Calculated properties

PET-OMat-S (machine-learned potential) gives InGaO3 (#8) (-2.4% uniaxial strain parallel to [010]) a volume per atom of 12.6 Å³/atom. As measured, unstrained InGaO3 (P63/mmc) has a volume of 11.42 Å³/atom (diffraction).

PET-OMat-S (machine-learned potential) predicts that AuFeV2O7 (#5) (+1% biaxial strain parallel to (001)) has a volume per atom of 13.7 Å³/atom.

PBE0 gives InAlO3 (R32) a calculated band gap of 4.68 eV.

PW91 gives PtCuAl4 (#123) (pressurized to 2.5 GPa) a density of electronic states g(E) within roughly 0.2 eV on either side of the Fermi level of 0.360 states/eV per atom.

SevenNet-l3i5 (machine-learned potential) predicts that LaScAl2O6 (#155) has a lowest zone-center optical phonon frequency (negative if imaginary) of -198.7 cm^-1.

DFT-PBE gives orthorhombic iron diselenide (+1.2% uniaxial strain parallel to [010]) (remark: doubtful) a volume per atom of 16.8 Å³/atom. As measured, unstrained FeSe2 (Pnnm) has a volume of 16.51 Å³/atom (148 K, diffraction).

DFT-PBEsol predicts that CoNi3Si8 (#47) (pressurized to 10 GPa) has an a of 3.731 angstrom, a b-axis lattice constant of 5.232 angstrom, a lattice constant c of 7.462 angstrom, a density of 5.242 g/cc, an avg. NN distance rNN of 2.264 angstrom and a d_min(Co–first shell) of 2.255 angstrom.

rev-vdW-DF2 gives Sn3PbTe4 (Pm-3m) a volume per atom of 34.3 Å³/atom.

SevenNet-l3i5 (machine-learned potential) predicts that Pb2SnTiO6 (#38) has a volume per atom of 15.0 Å³/atom.

DFT-PBE gives YScSi2O7 (#5) (remark: doubtful) a hole effective mass (harmonic mean over directions) of 2.443 m0.

DFT-PBEsol gives In5Ga2Sb7 (#160) an a of 4.534 angstrom, a lattice constant c of 77.69 angstrom, a density of 5.640 g/cc and an avg. NN distance rNN of 2.754 angstrom.

CHGNet 0.3.0 (machine-learned potential) gives Al2PSb (#156) (-2% uniaxial strain parallel to [11-20]) a volume per atom of 24.4 Å³/atom.

PW91 predicts that ScZnAlO4 (R3m) (-3.6% biaxial strain in the (0001) plane, other dimensions held) (remark: doubtful) has a hole effective mass (harmonic mean over directions) of 1.899 m0.

DFT-PBEsol gives W4GaAlC2 (#187) (+1% uniaxial strain parallel to [0001]) a ⟨ε⊥⟩ of -0.453 %.

LDA+SOC gives an atomically thin sheet of TiSSe (cell parameters taken from HfSSe) (remark: doubtful) an E_vac − E_CBM of 5.68 eV.

DFT-PBE predicts that SiGeO4 (#65) (+3% uniaxial strain parallel to [001]) has a volume per atom of 9.0 Å³/atom.

DFT-PBE gives WTaSb2 (#187) a density of electronic states g(E) within roughly 0.2 eV on either side of the Fermi level of 0.691 states/eV per atom and a mean carrier speed at the Fermi energy of 3.510 10⁵ m/s.

DFT-PBEsol predicts that LuGe2TaO6 (#225) (remark: doubtful) has a hole effective mass (harmonic mean over directions) of 1.642 m0.

DFT-PBEsol gives CoNi2Ge6 (#139) (cell parameters taken from CoNi2Si6) an avg. NN distance rNN of 2.313 angstrom and a mean first-shell distance at the Ge site of 2.499 angstrom.

r2SCAN+D3(BJ) gives Mg2CdSn5O8 (Pm) (at 6 GPa) a longest Cd bond length in the first coordination shell of 2.275 angstrom and a relative volume change of -10.93 %.

AM05 predicts that a sheet of B2PN (-3% biaxial strain in its plane) has an ionization potential of 4.49 eV.

DFT-PBE predicts that Mn3SnN (#166) (pressurized to 16 GPa) has a relative volume change of -12.92 %.

mBJ gives zirconium oxide (#137) (-2.4% biaxial strain parallel to (110)) an effective mass of electrons of 0.96 m0.

DFT-PBEsol gives InGaN2 (P3m1) an a of 3.350 angstrom, a lattice constant c of 10.99 angstrom, a density of 6.609 g/cc, an avg. NN distance rNN of 2.009 angstrom, a d_min(N–first shell) of 1.927 angstrom and a longest N bond length in the first coordination shell of 2.168 angstrom.

DFT-PBEsol gives Zr2CoAuSn2 (R3m) a bulk elastic modulus of 132 GPa.

PBE+D3(BJ) predicts that InVN2Cl2 (Cm) has a ΔHf of -0.57 eV atom⁻¹.

SevenNet-l3i5 (machine-learned potential) gives MoNbVSi6 (#3) a bulk elastic modulus of 186 GPa.

SevenNet-0+D3(BJ) (machine-learned potential) gives YIn3N4 (#12) a volume per atom of 13.1 Å³/atom.

r2SCAN+D3(BJ) gives Al4Te2SeS (#143) (remark: doubtful: it includes the strain energy of another functional's geometry) a ΔHf of -0.62 eV atom⁻¹.

PBE+D3(BJ) gives AlInN2 (Amm2) a volume per atom of 13.8 Å³/atom.

DFT (LDA) predicts that corundum-type indium sesquioxide (+4.5% [1-100]/[0001] shear strain) (remark: doubtful) has a hole effective mass (harmonic mean over directions) of 1.550 m0.

PBE+U predicts that InCr2VO8 (#12) has a largest single-site spin moment (m_max) of 1.780 Bohr magnetons.